Simulation summary

Task: estimate the DFT-r2SCAN result for orthorhombic Cm3NiPd2 (Cmcm, No. 63).
Answer: average volume per atom 22.3 Å³/atom

Task: estimate the r2SCAN+D4 result for monoclinic NH4Se2Br3 (C2, No. 5).
Answer: average volume per atom 23.6 Å³/atom

Task: estimate the DFT-r2SCAN result for orthorhombic EuRhPt (Imma, No. 74).
Answer: density 13.30 g/cm3, energy relative to competing phases -21 meV/atom, E_coh 5.26 eV atom⁻¹ and electronic DOS g(EF) 1.27 per eV per atom

Q: What does DFT-PBE give for NiFe2O2F4 (C2/m)?
A: The formation energy per atom is -1.61 eV atom⁻¹.

When Na2In2GeS6 (monoclinic, Cc) is measured, the density is 3.256 g/cm³ (from X-ray cell).
Task: estimate the r2SCAN+rVV10 result for orthorhombic Na2In2GeS6 (Fdd2, No. 43).
Answer: density 3.23 g/cm3, energy relative to competing phases 56 meV/atom and E_coh 3.60 eV atom⁻¹

Q: What does r2SCAN+rVV10 give for tetragonal Cu2CdHfTe4 (P-42m, No. 111)?
A: The net spin moment is 0.00 μ_B/atom.

Experimentally, BaF2 (Fm-3m) has a volume of 19.86 Å³/atom (diffraction).
Q: What does DFT-HSE06 give for hexagonal barium fluoride (P63/mmc, No. 194)?
A: The average volume per atom is 17.2 Å³/atom.

Task: estimate the PBEsol+DMFT at 600 K, paramagnetic result for MnRuBr6 (R3) (double counting: following, kelvin: 600).
Answer: DMFT band gap in the paramagnetic phase 0.3 eV, largest long-lived local moment of the paramagnet along a single axis from dynamical mean-field theory 4.8 μB and largest equal-time local moment ⟨m_z²⟩^(1/2) from dynamical mean-field theory (DMFT) 4.80 μB